BiCu3O2(SeO3)2Cl francisite: calculated and measured properties

Volume
- measured: 14.73 Å³/atom (diffraction)
- calculated, PBE0: 15.08 Å³/atom
- calculated, HSE06+D3: 14.43 Å³/atom
- calculated, DFT-r2SCAN: 14.81 Å³/atom
- calculated, RPBE: 16.93 Å³/atom
- calculated, DFT-PBE: 15.59 Å³/atom
- calculated, revPBE+D3: 14.87 Å³/atom
- calculated, DFT (LDA): 14.04 Å³/atom
- calculated, DFT-HSE06: 15.11 Å³/atom
- calculated, B3LYP: 15.62 Å³/atom
- calculated, r²SCAN+U+rVV10: 14.57 Å³/atom
- calculated, revPBE: 16.55 Å³/atom
- calculated, DFT-PBEsol: 14.69 Å³/atom
- calculated, PBE+D3: 14.9 Å³/atom
- calculated, r²SCAN+D4: 14.59 Å³/atom

Density
- measured: 5.42 g/cm³ (francisite, calculated from X-ray cell)
- calculated, r²SCAN+U+rVV10: 5.48 g/cm³
- calculated, r²SCAN+rVV10: 5.5 g/cm³